Computed values

wurtzite InAs by DFT-PBE → min. optical phonon freq. at Γ (imag. as negative) 39.67 cm^-1
Ba2ZrSnO6 (P4/mmm), at 8 GPa, started as Amm2 by rigid-ion Morse (force field) → enthalpy relative to the P4/mmm phase 0.000 meV/atom
2H-WSe2 (P63/mmc, hexagonal), +1% [11-20] uniaxial strain by PBE+D3(BJ) → atomic volume 20 Å³ per atom [expt.: unstrained WSe2 (P63/mmc): volume = 20.15 Å³/atom (diffraction)]
Al4Ga3PAs6 (Cm, monoclinic), (100) plane strained biaxially by -2% by DFT-PBE → calculated minimum direct band gap 1.273 eV
Pt6RhIr (P-6m2, hexagonal) by vdW-DF-cx → near-Fermi-level density of states (DOS, window half-width ≈ 0.2 eV) 1.869 states/eV per atom
GeSi2 (C2/m, monoclinic) by DFT-PBE → mean distance d_avg of the 4 nearest atoms from the Ge site 2.442 Å
rutile SnO2 by rigid-ion Morse (force field) → ΔE (vs. P63/mmc phase) -525.9 meV/atom
Ge3Si2C (P3m1) by PET-OMat-S (machine-learned potential) → formation energy per atom 0.3 eV per atom
Y4NiSn8 (Pmm2) by DFT-PBE → formation energy per atom -0.6 eV per atom
ordered GaSe0.25S0.75 (P3m1, trigonal), (0001) plane strained biaxially by -2.4% by r2SCAN+D3(BJ) → strain energy 12.61 meV/atom, average of the two in-plane principal stresses (tension taken as positive) -3.802 GPa
ErTaO4 (I-4m2) by DFT (r2SCAN) → near-Fermi-level density of states (DOS, window half-width ≈ 0.2 eV) 0.880 states/eV per atom, spin polarisation of the electronic states near the Fermi level -100 %, largest local spin magnetic moment μ_spin 2.902 μ_B
ZnPbSSe (R3m, rhombohedral), cell parameters taken from PbCdSSe by PET-OMat-S (machine-learned potential) → min. optical phonon freq. at Γ (imag. as negative) 31.91 cm^-1
MgPbN2 (R-3m) by DFT-PBE → atomic volume 13 Å³ per atom
ordered Hf0.25Ti0.25Zr0.5O2 (P-1, triclinic), under biaxial strain of +3% in the (001) plane, other dimensions fixed by DFT-PBEsol → strain energy 28.44 meV/atom, average of the two in-plane principal stresses (tension taken as positive) 12.17 GPa
VLaF6 (Cmme, orthorhombic) by PBE+U → largest local spin magnetic moment μ_spin 1.900 μ_B
AlIn2N3 (P3m1, trigonal), (10-10) plane strained biaxially by -2% by SevenNet-0+D3(BJ) (machine-learned potential) → strain energy 8.847 meV/atom, average of the two in-plane principal stresses (tension taken as positive) -5.170 GPa
VTaO5 (I4mm, tetragonal) by rSCAN → calculated bandgap 0.4 eV
HfGeO4 (Cmmm, orthorhombic), cell parameters taken from HfSiO4 by SCAN → calculated bandgap 2.5 eV
PtZrS4 (C2/m, monoclinic), (100) plane strained biaxially by +0.75% by PBE+D3(BJ) → atomic volume 20 Å³ per atom
Th3B2C3 (P2/m), +2% uniaxial strain along [001] by DFT (r2SCAN) → near-Fermi-level density of states (DOS, window half-width ≈ 0.2 eV) 0.310 states/eV per atom, strain energy 6.468 meV/atom, stress along the uniaxial loading direction (positive for tension) 6.266 GPa
MoNbO5 (I4mm, tetragonal), P = 5 GPa by PET-OMat-S (machine-learned potential) → atomic volume 18 Å³ per atom
WMo3Te8 (Pmm2), +1.6% biaxial strain in the (010) plane by HSE06@PBE → calculated bandgap 1.0 eV
SnSi2O6 (C2/c, monoclinic), (100) plane strained biaxially by +0.5% by DFT-PBEsol → lattice parameter a 9.709 Å, lattice constant b 8.987 Å, length of lattice vector c 5.404 Å, D_calc 4.054 g cm⁻³, average nearest-neighbor distance 1.669 Å, shortest bond length from O to its first coordination sphere 1.608 Å
CrPS4 (C2/m, monoclinic), alternating spin-up and spin-down (110) planes by DFT (r2SCAN) (remark: doubtful: it includes the strain energy of another functional's geometry) → energy relative to the FM-initialized state 34.13 meV per Cr atom
Zr2PbBaO6 (Pm, monoclinic) by DFT (LDA) → hole eff. mass (directional harmonic avg.) 0.671 m_0
wurtzite InN (P63mc), +1.6% uniaxial strain along [0001] by PBEsol+D3(BJ) → strain energy 2.052 meV/atom, stress along the uniaxial loading direction (positive for tension) 2.859 GPa
BiSbSeTe2, free-standing 2D crystal by DFT-PBE → formation energy per atom -0.2 eV per atom
NaCl-type SnAs, P = 1 GPa by DFT-PBEsol → lattice parameter a 5.690 Å, D_calc 6.980 g cm⁻³, average nearest-neighbor distance 2.845 Å, shortest bond length from Sn to its first coordination sphere 2.845 Å, largest Sn–ligand distance in the first coordination shell 2.845 Å, ΔV/V -1.315 % [expt.: SnAs (NaCl type, Fm-3m) at ambient pressure: a = 5.727 Å]
ordered Sn0.25Ge0.75O2 (Cmmm, orthorhombic) by GLLB-SC → calculated bandgap 3.0 eV
CoTiHfSi2 (I-4m2, tetragonal) by PET-OMat-S (machine-learned potential) → atomic volume 15 Å³ per atom
Ni3CoGe2Si2 (Pmm2, orthorhombic), -1.2% [010] uniaxial strain by PET-OMat-S (machine-learned potential) → atomic volume 12 Å³ per atom
fcc Mo by PET-OMat-S (machine-learned potential) (remark: doubtful: the cell is unstable against strain in DFT) → single-crystal elastic constant C11 136.1 GPa, single-crystal elastic constant C12 280.6 GPa, single-crystal elastic constant C44 -14.19 GPa